r²SCAN predicts that tetragonal TbMnSb₂ in P4/nmm, tetragonal (+2.4% equibiaxial strain in (001), other strain components zero) (remark: doubtful: the cells may be in different spin or electronic states, so their differences needn't come from the stated change) has a strain energy of -24.68 meV per atom.

r²SCAN predicts that cubic MnZn₃Pt₁₂ in Im3̄m, cubic has a magnetic moment of 0.28 Bohr magnetons per atom.

mBEEF predicts that rhombohedral BaCa₃Au₆Cu₂ in R3m, rhombohedral has a density of states within about 0.4 eV of the Fermi energy of 0.484 states/eV per atom.

SCAN+rVV10 predicts that monoclinic ZrS₃ in P2₁/m, monoclinic has a directional harmonic mean hole mass ⟨1/mh*⟩⁻¹ of 0.697 mₑ. Measurements on ZrS3 (P21/m) find a hole mass of 0.49 m_e (along a, nano-ARPES).